Simulation summary

With rVV10, we obtain for ordered HfSnSe1.5S2.5 (Cm) (remark: doubtful) a directionally averaged hole effective mass (harmonic mean) of 0.639 m_0.

Calculations on tungsten monoboride (I41/amd) (fixed VB cell) with r2SCAN yield a resistivity ρ at 300 K of 8.1 micro-ohm cm. Measurements on unstrained WB (β, orthorhombic Bf CrB-type, Cmcm) find a resistivity of 25 μΩ cm.

Calculations on Cu2GeSTe2 (Imm2) (ε = +3% along [001], all other strain components zero) with r2SCAN yield a density of states within about 0.2 eV of the Fermi energy of 0.274 states/eV per atom, an energy difference ΔE with respect to the unstrained lattice of 4.819 meV/atom and a tension-positive uniaxial stress of 2.135 GPa.

Calculations on CsNaCaH4 (I4mm) with PBEsol yield a lowest optical phonon frequency at Γ (imaginary shown as negative) of -214.6 cm^-1, a mean high-frequency relative permittivity of 3.438, a long-wavelength index of refraction (isotropic average) of 1.854 and a birefringence n∥ − n⊥ relative to the optic axis of -0.010.

Calculations on ZnV2O6 (C2) (+0.75% biaxial strain in the (100) plane) with B3LYP yield a calculated minimum vertical band gap of 4.461 eV. Experimentally, unstrained ZnV2O6 (C2/m) has a smallest direct gap of 2.6 eV (powder, diffuse reflectance).

Calculations on BaSrHf3Se8 (Cm) (fixed BaSrHf3S8 cell) with DD-r2SCANH yield a calculated band gap of 2.03 eV.

Calculations on BaCa2Mg (P4/mmm) with PBEsol yield a density of states within about 0.2 eV of the Fermi energy of 1.364 states/eV per atom, a Fermi-surface average of vF of 2.541 10⁵ m/s, a G_VRH of 9.22 GPa, a Hill Young's modulus EH of 23.22 GPa, a stiffness matrix element C11 of 27.73 GPa and a stiffness matrix element C12 of 3.97 GPa.

Calculations on Na2InSbI3Br3 (P1) with r2SCAN yield a ΔHf of -1.09 eV per atom.

Calculations on ordered In0.5Al0.25Ga0.25Te0.25Se0.75 (Cm) with MS0 (remark: doubtful: it includes the strain energy of another functional's geometry) yield a formation energy referenced to the Cm phases of In2AlGaSe4 and In2AlGaTe4 of 6.162 meV/atom.

With SevenNet-l3i5 (machine-learned potential), we obtain for Fe7Pd (R-3m) (remark: without LO-TO splitting) a top zone-centre optical mode of 289 cm^-1.

Calculations on baddeleyite-type titania (P21/c) with PBE0 yield a calculated band gap of 4.59 eV. In the lab, TiO2 (phase not stated) shows a band gap of 3.0 eV (bulk).

With r2SCAN, we obtain for vanadium(II) selenide (P-6m2) (remark: without LO-TO splitting) a top zone-centre optical mode of 302 cm^-1.

With optPBE-vdW, we obtain for Ba2Br5 (Ibam) ((001) in-plane biaxial strain of -2.25%, no out-of-plane cell relaxation) a density of states within about 0.4 eV of the Fermi energy of 0.257 states/eV per atom, an energy difference ΔE with respect to the unstrained lattice of 7.126 meV/atom and an avg. in-plane stress (+ = tension) of -1.544 GPa.

Calculations on Ga6P3As2Sb (Pmm2) with HSEsol yield an effective mass of electrons of 0.13 m_0.

With HISS+SOC, we obtain for Au3InSnBi (R3) a calculated band gap of 0.00 eV.

Calculations on NaAuHPS4 (P1) with optPBE-vdW yield a volume per atom of 23.2 Å3/atom.

Calculations on VMnZn (I4mm) with PBEsol yield a stiffness matrix element C13 of 130.0 GPa, a stiffness matrix element C33 of 227.8 GPa, a stiffness matrix element C44 of 65.56 GPa, a polycrystalline Poisson's ratio ν (Hill average) of 0.308, a vL (polycrystal) of 6.143 km s⁻¹ and a shear sound speed (polycrystalline) of 3.234 km s⁻¹.

With LDA, we obtain for Rh3Ir (Pm-3m) a density of states within about 0.2 eV of the Fermi energy of 1.257 states/eV per atom and a Fermi-surface average of vF of 5.130 10⁵ m/s.

With AM05, we obtain for Sc5Cr (Cmmm) (remark: not the ground state) a total magnetic moment per atom of 0.57 μB/atom.

With optB88-vdW, we obtain for ZnPd2In (Fm-3m) a density of states within about 0.2 eV of the Fermi energy of 0.369 states/eV per atom and a Fermi-surface average of vF of 9.886 10⁵ m/s.

Calculations on YClIBr (C2) with r2SCAN+D3(BJ) yield a highest Gamma-point phonon wavenumber of the calculated cell of 258.9 cm^-1 and a formation energy referenced to the C2/m phases of YClBr2 and YClI2 of 2.837 meV/atom.

With PBEsol, we obtain for YNi3Au2 (P6/mmm) (remark: without LO-TO splitting) a top zone-centre optical mode of 269 cm^-1.

Calculations on Y2CuIn (P4/mmm) with HSE06 yield a calculated band gap of 0.00 eV.

Calculations on KIBr2 (R-3m) with SCAN yield a volume per atom of 36.1 Å3/atom.

Calculations on Na3CrMo2O6 (C2/m) with OFR2 (remark: not the ground state; doubtful: it includes the strain energy of another functional's geometry) yield a ΔHf of -1.80 eV per atom.

Calculations on Hf2SnS4TeSe (Cm) (+2.25% shear, axes [100] and [010]) with HSE06+D3(BJ) (remark: doubtful) yield a calculated band gap of 0.46 eV.

Calculations on ordered Si0.5Ge0.5 (P-4m2) (ε = +3% along [100], all other strain components zero) with GFN1-xTB (tight binding) (remark: doubtful: the gap is so narrow that the bands may be crossed or inverted) yield a calculated minimum vertical band gap of 0.068 eV.

Calculations on ordered YNi2Sn0.5Si1.5 (Amm2) with r2SCAN (remark: without LO-TO splitting) yield a top zone-centre optical mode of 396 cm^-1.

Calculations on cotunnite-type lead dibromide (at 4 GPa) with PBEsol yield a volume per atom of 26.6 Å3/atom. Measurements on PbBr2 (Pnma) at ambient pressure find a volume of 30.32 Å³/atom (diffraction).

With r2SCAN+D3(BJ), we obtain for ScSbO4 (I41/a) (remark: doubtful) a directionally averaged hole effective mass (harmonic mean) of 2.711 m_0.

Calculations on Ba2SrNa (F-43m) (fixed Ba2SrCa cell) with rMS-RPBEl (remark: doubtful) yield a Fermi-surface average of vF of 2.463 10⁵ m/s.

Calculations on ordered HfSnTe2.5S1.5 (P1) with r2SCAN (remark: doubtful: it includes the strain energy of another functional's geometry) yield a formation energy referenced to the C2/m phases of HfSnS4 and HfSnTe4 of 8.699 meV/atom.